[PET-OMat-S (machine-learned potential)] C1 Hf1 Si1 W1 in R3m, rhombohedral: atomic volume = 14.3 Å^3/atom
[GGA-PBEsol] MoSSe, sheet: calculated min. direct gap = 1.613 eV
[HSE06@PBE] ordered Ga₀.₇₅In₀.₂₅N in P3m1, trigonal: calculated E_gap = 1.82 eV [lab value: Ga0.75In0.25N (alloy, P63mc): band gap = 2.55 eV (film, 105 nm, 295 K, optical transmission)]
[MACE-MPA-0 (machine-learned potential)] Mo1 Nb1 O8 V2 in Pmmm, orthorhombic: atomic volume = 11.5 Å^3/atom
[TPSS] antiperovskite Mn3ZnC in Pm-3m, spins ferromagnetic: calculated E_gap = 0.00 eV
[HSE06@PBE] monoclinic HfO2 in P21/c, -0.5% biaxial strain in the (010) plane: calculated E_gap = 5.89 eV [lab value: unstrained HfO2 (monoclinic, P21/c): band gap = 5.8 eV]
[PET-MAD-S 1.6 (machine-learned potential)] Ag2 Cu1 In1 in P3m1, trigonal: isotropic shear modulus μ (Hill approximation) = 25.43 GPa, Young's modulus E in the Hill approximation = 68.87 GPa, C11 = 98.84 GPa, C12 = 65.89 GPa, C13 = 62.60 GPa, C33 = 132.0 GPa
[SevenNet-l3i5 (machine-learned potential)] PbSi5N8 in R-3m, -0.75% biaxial strain in the (0001) plane: elastic strain energy = 1.938 meV per atom, avg. in-plane stress (+ = tension) = -4.360 GPa
[r²SCAN] Ca2 Co2 Cu1 O5 in C2, monoclinic: net spin moment = 0.61 Bohr magnetons per atom
[r²SCAN] cubic perovskite KSnI₃ in Pm3̄m, cubic, at p = 4 GPa: a = 5.881 Å, ρ_calc = 4.396 g cm⁻³, mean NN distance = 3.184 Å, shortest I nearest-neighbour distance = 2.941 Å, longest I–neighbour distance in the first coordination sphere = 2.941 Å, (V − V0)/V0 = -15.35 %
[vdW-DF-C09] BiAs in R3m, on the lattice of BiSb (remark: without LO-TO splitting): maximum zone-center phonon frequency (no LO-TO splitting) = 141 1/cm
[r2SCAN+rVV10] MnFe6Co in P4/mmm, P4/mmm order with 100% unlike pairs (remark: doubtful): atomic volume = 11.8 Å^3/atom
[WC] Au1 Cu2 Sn1 in P6̄m2, hexagonal: density of states N(E) averaged over approximately EF ± 0.2 eV = 0.414 states/eV per atom, average band velocity magnitude at EF = 9.579 10⁵ m/s
[GGA-PBEsol] alpha-Li₂O, +0.8% biaxial strain parallel to (111): elastic strain energy = 0.320 meV per atom, avg. in-plane stress (+ = tension) = 1.397 GPa
[PBE0] ordered Sn₀.₅Si₀.₅O₂ in Cmmm, orthorhombic: calculated E_gap = 4.73 eV
[DFT-LDA] ordered Sn₀.₂₅Ge₀.₇₅ in P6₃mc, hexagonal, -1.5% uniaxial deformation along [0001]: calculated E_gap = 0.00 eV
[GFN1-xTB (tight binding)] moissanite-6H (SiC): mh* (harmonic average over directions) = 0.919 m0 [lab value: hole mass = 1 m_e (6H, p-type, Hall measurements)]
[HSE] S3 Sb2, 2D slab: conduction band minimum below the vacuum level = 5.08 eV
[GGA-PBEsol] ordered CdS₀.₅Se₀.₅ in P3m1, trigonal: calculated E_gap = 0.66 eV
[MS2] ordered Ga₀.₅Al₀.₅N in R3m, rhombohedral: atomic volume = 10.8 Å^3/atom
[GGA-PBE] Fe2 Mn1 in P3̄m1, trigonal, -1.5% biaxial strain parallel to (0001): density of states N(E) averaged over approximately EF ± 0.2 eV = 1.533 states/eV per atom, average band velocity magnitude at EF = 3.105 10⁵ m/s, elastic strain energy = 8.993 meV per atom, avg. in-plane stress (+ = tension) = -10.67 GPa
[r²SCAN] Ba1 Co1 F4 in Cmc2₁, orthorhombic: a = 4.187 Å, lattice constant b = 14.44 Å, c = 5.888 Å, ρ_calc = 5.082 g cm⁻³, mean NN distance = 2.116 Å, shortest Ba nearest-neighbour distance = 2.630 Å [lab value: a = 4.21 Å (on the paper's own axes), density = 4.98 g/cm³ (single crystal)]
[RPBE+D3] ordered Ga₀.₅Al₀.₅P in P4̄m2, tetragonal, -0.8% biaxial strain parallel to (100): atomic volume = 20.6 Å^3/atom
[DFT-LDA] Al3 As7 Ga4 in Cm, monoclinic: shortest As nearest-neighbour distance = 2.435 Å, longest As–neighbour distance in the first coordination sphere = 2.445 Å